When double perovskite Sr2MgWO6 [I4/m, #87] is calculated with PBEsol, the calculated direct gap E_g,dir is 3.032 eV. Experiment gives it a band gap of 3.6 eV (powder, diffuse reflectance). We ran PBE on lithium tin fluoride (Li2SnF6) [P-31m, #162] (ε_[11-20] = +1%, uniaxial) and found that its calculated direct gap E_g,dir is 5.085 eV. When GeS [R3m] is calculated with GW (G0W0@PBE) (remark: doubtful: the step to a band edge, which was taken from another method's bands, may not hold here), the calculated direct gap E_g,dir is 0.220 eV. Experimentally, GeS (Pnma) has a smallest direct gap of 1.59 eV (single crystal, 295 K, photoreflectance). We ran HSE03 on BaGa2ZrO6 [P4/mmm] and found that its calculated direct gap E_g,dir is 3.277 eV. We ran r²SCAN on rhombohedral BaTiO3 (ε_[0001] = -2%, uniaxial) and found that its calculated direct gap E_g,dir is 3.347 eV. In experiments on unstrained BaTiO3 (tetragonal, P4mm), the smallest direct gap is 3.05 eV (single crystal, 298 K, from k^2 extrapolation, optical absorption edge). When thallium calcium chloride (TlCaCl3) [Pm-3m, #221] (cell parameters taken from CsCaCl3) is calculated with GW (G0W0@PBE), the calculated direct gap E_g,dir is 6.337 eV. When SiC4 [R3m, #160] (-2% equibiaxial strain in (0001)) is calculated with PBE, the calculated direct gap E_g,dir is 2.217 eV. When Li2SiO3 [Cmc21, #36] (biaxially strained by -3.6% in the (001) plane, cell otherwise fixed) is calculated with rSCAN, the calculated direct gap E_g,dir is 6.625 eV. When high quartz (SiO2) (-1.5% equibiaxial strain in (10-10)) is calculated with HSE06@PBE, the calculated direct gap E_g,dir is 7.711 eV. In the lab, unstrained SiO2 (P42/mnm) shows an optical gap of 8.75 eV (single crystal, 290 K, optical absorption threshold). We ran GLLB-SC on HAuO2 [Pmn21, #31] and found that its calculated direct gap E_g,dir is 2.804 eV. When Ru4Ge3Si [R3] is calculated with HSE06 (remark: doubtful: the step to a band edge, which was taken from another method's bands, may not hold here), the calculated direct gap E_g,dir is 0.781 eV. We ran PBE0@PBE on ordered In0.5Ga0.5Te [P-6m2, #187] and found that its calculated direct gap E_g,dir is 1.384 eV. When Se [P3121, #152] is calculated with PBE+D3(BJ), the calculated direct gap E_g,dir is 0.505 eV. Experimentally, it has a smallest direct gap of 1.95 eV (at an unstated temperature). We ran LDA on ordered In0.5Ga1.5O3 [Cm, #8] and found that its calculated direct gap E_g,dir is 1.501 eV. In the lab, In0.5Ga1.5O3 (alloy, monoclinic beta-Ga2O3 type (dominant), C2/m) shows a band gap of 4.55 eV (film). We ran HSE06@PBE on NaGaSi2O6 [C2/c, #15] (ε_[100] = +1.5%, uniaxial) and found that its calculated direct gap E_g,dir is 5.921 eV. We ran GW (G0W0@PBEsol) on ordered Zr0.25Ti0.75O2 [P-4m2, #115] (biaxially strained by -3.6% in the (110) plane, cell otherwise fixed) and found that its calculated direct gap E_g,dir is 3.963 eV. When a sheet of Bi2AsSb3Se4Te5 (+2.4% uniaxial strain along a shortest lattice vector) is calculated with HSE06@PBE, the calculated direct gap E_g,dir is 1.054 eV. We ran GW (G0W0@PBE) on ordered Cd0.5Zn0.5Cl2 [P2/m, #10] and found that its calculated direct gap E_g,dir is 5.649 eV. When CuPt-ordered InP0.5As0.5 [R3m, #160] is calculated with PBEsol+D3(BJ), the calculated direct gap E_g,dir is 0.151 eV. When CsSnCl2Br perovskite [P4/mmm, #123] (+3% equibiaxial strain in (001)) is calculated with GW (G0W0@PBE), the calculated direct gap E_g,dir is 1.745 eV. Measurements on unstrained CsSnCl2Br (alloy, Pm-3m) find a band gap of 2.42 eV (diffuse reflectance). When a two-dimensional crystal of ordered In0.5Ga0.5S (cell parameters taken from InGaSe2) is calculated with r²SCAN, the calculated direct gap E_g,dir is 1.621 eV. When alpha-Si3N4 [P31c] (-0.5% biaxial strain in the (0001) plane) is calculated with HSE06@PBE, the calculated direct gap E_g,dir is 6.293 eV. In experiments on unstrained Si3N4 (P31c), the optical gap is 5.6 eV (powder, diffuse reflectance edge). When β-InSe is calculated with PBE+D3(BJ), the calculated direct gap E_g,dir is 0.360 eV. Experimentally, it has a band gap of 1.34 eV (as the energy of the lowest free exciton, at 17 K, by optical absorption, on a single crystal). When GeHfO3 [Pm-3m] is calculated with B3LYP, the calculated direct gap E_g,dir is 3.333 eV.